{"compound": "WGeSi", "space_group": "#8", "system": "uniaxial strain ∥ [010]: +3%, transverse dimensions constant", "method": "rSCAN", "computed energy band gap [eV]": 0.00}
{"compound": "rutile SnO2", "space_group": "P42/mnm", "system": "+2% uniaxial strain along [100]", "method": "HSE06@PBE", "computed energy band gap [eV]": 2.68, "experiment": "unstrained SnO2 (rutile, P42/mnm): band gap = 3.54 eV (298 K, direct)"}
{"compound": "SnPbSi₄Ge₆", "space_group": "#6", "method": "r²SCAN", "computed energy band gap [eV]": 0.17}
{"compound": "cesium rubidium tin chloride CsRbSn₂Cl₆", "space_group": "#123", "system": "at 4 GPa", "method": "vdW-DF-cx", "computed energy band gap [eV]": 0.00}
{"compound": "berlinite-type gallium phosphate", "system": "-0.75% (0001) biaxial strain", "method": "HSE06@PBE", "computed energy band gap [eV]": 6.34, "experiment": "unstrained GaPO4 (P3121): band gap = 7.1 eV"}
{"compound": "InBN₂", "space_group": "#115", "method": "GW (G0W0@PBEsol)", "computed energy band gap [eV]": 1.38}
{"compound": "ordered ReS₁.₅Te₀.₅", "space_group": "#156", "system": "lattice parameters set to W₂S₃Te values", "method": "rSCAN", "computed energy band gap [eV]": 0.00}
{"compound": "Hf₃Se₅Te", "system": "2D sheet, uniaxial strain ε_xx = +1.6%, x ∥ shortest lattice vector", "method": "HSE06@PBE", "computed energy band gap [eV]": 1.22}